Q: What does DFT-r2SCAN give for Th2Se5 (Pbcn) (temperature: 600, carriers: holes, doping: 19)?
A: The POP share of the total hole scattering rate at 600 K (pure crystal) is 66 %, the Fröhlich scattering rate for holes in the pristine material at 600 K is 114.6 per ps, the AMSET-predicted p-type electrical conductivity at a carrier density of 10¹⁹ cm⁻³ and T = 600 K is 73 S/cm, the valence-band deformation potential is 5.5 eV and the ε_∞ used in AMSET is 19.4.

Task: estimate the r²SCANh result for Li2ThTe3 (C2/m).
Answer: calculated energy band gap 2.16 eV

Task: estimate the G0W0@r²SCAN result for MgCd3S4 (P-43m).
Answer: calculated difference between the direct and fundamental G0W0 band gaps without excitonic effects 0.00 eV

Task: estimate the DFT-HSE06 result for Li2Ti2O5 (Ccc2).
Answer: maximum directional lattice thermal conductivity κ_lat at T = 300 K (BTE with HSE06 force constants) 6.45 W m⁻¹ K⁻¹

Task: estimate the DFT-r2SCAN result for the (100) surface of La5Sn2Bi2 (Cmce).
Answer: surface energy σ 0.60 J m-2

Q: What does Boltzmann equation in the hybrid HSE06, with Se's mass set to 127.6 give for wurtzite MgSe (temperature: 300, mass of: Se, mass: 127.6)?
A: The coherence fraction κ_C/κ_L at 300 K (HSE06 phonon BTE, one element's mass changed) is 0.17 %, the HSE06-BTE ratio of four-phonon to total scattering for heat-conducting modes at T = 300 K, with the mass of one atomic species altered is 17.5 %, the median mean free path for heat conduction at 300 K from the phonon Boltzmann equation with HSE06 and a modified mass for one element is 90.5 nm, the a-axis lattice thermal conductivity at 300 K (BTE, HSE06, atomic mass of one element modified) is 20.15 W m⁻¹ K⁻¹, the lattice thermal conductivity along the b axis at 300 K from the Boltzmann transport equation in HSE06 with the atomic mass of one element changed is 20.15 W m⁻¹ K⁻¹ and the c-axis lattice thermal conductivity κ_l at T = 300 K from Boltzmann transport with the HSE06 hybrid functional and a modified mass for one element is 24.88 W m⁻¹ K⁻¹.

In the lab, CoNbO4 (C2/m) shows a volume of 11.76 Å³/atom (diffraction).
Q: What does r²SCAN+U give for CoNbO4 (C2/m)?
A: The volume is 11.8 Å^3/atom.

Task: estimate the r²SCAN+rVV10 result for BaAu5 (P6/mmm).
Answer: bulk modulus K 101 GPa

Task: estimate the a learned potential, harmonic, on a structure that the potential relaxed and DFT didn't result for Ti3GeN2 (P63/mmc) (element: Ge, at: M).
Answer: lowest zone-center optical phonon frequency (MLIP, imaginary shown as negative) 86 cm^-1, MLIP highest zone-center phonon frequency without the non-analytical correction 567 cm^-1, lowest phonon frequency at cell-doubling wavevectors from a machine-learning potential (negative if imaginary) 47 cm^-1, most negative phonon frequency (MLIP, 0 if no imaginary modes) 0 cm^-1, highest phonon frequency from a machine-learned interatomic potential 591 cm^-1 and first moment of the normalised phonon DOS from a machine-learned potential 344 cm^-1

In experiments on Nb5Sb4 (I4/m), the superconducting temperature is 8.6 K.
Task: estimate the anisotropic Eliashberg theory in r²SCAN result for Nb5Sb4 (I4/m).
Answer: r2SCAN superconducting critical temperature from the anisotropic Eliashberg equations 0.2 K

Measurements on La2MoO6 (I-42m) find a band gap of 3.65 eV (powder, absorption edge from reflection spectrum).
Q: What does DFT-HSE06 give for La2MoO6 (I-42m)?
A: The calculated energy band gap is 5.18 eV.

Task: estimate the the Boltzmann equation for a metal (on r²SCAN's electron-phonon coupling, with PBEsol's spin-orbit correction) result for AcGe2 (I41/amd).
Answer: electronic mean free path ℓ at T = 300 K from r²SCAN, with any spin–orbit coupling correction included 3.7 nm, phonon-limited electrical resistivity at 300 K 69.76 micro-ohm cm, r2SCAN resistivity of a square wire of width 8 nm at 300 K, including any spin-orbit correction 89.2 micro-ohm cm, τ_Drude (300 K, r2SCAN, SOC-corrected where applicable) 5.4 fs, ratio of worst-direction to best-direction resistivity in r2SCAN, after any SOC correction 1.08 and phonon-limited resistivity at 300 K along the most conductive direction (r2SCAN, with any spin-orbit correction) 66.26 micro-ohm cm

Task: estimate the DFT-r2SCAN result for Nd2Co5B4 (Fmmm).
Answer: volume 11.7 Å^3/atom

Task: estimate the DFT-HSE06 result for HfSi2O6 (C2/c).
Answer: calculated energy band gap 7.45 eV

Q: What does HSE06+D3 give for Ag2HgSnTe4 (I-42m)?
A: The volume is 32.1 Å^3/atom.

Task: estimate the DFT-r2SCAN result for CaNi4P2 (P42/mnm).
Answer: formation energy from the elements -0.72 eV per atom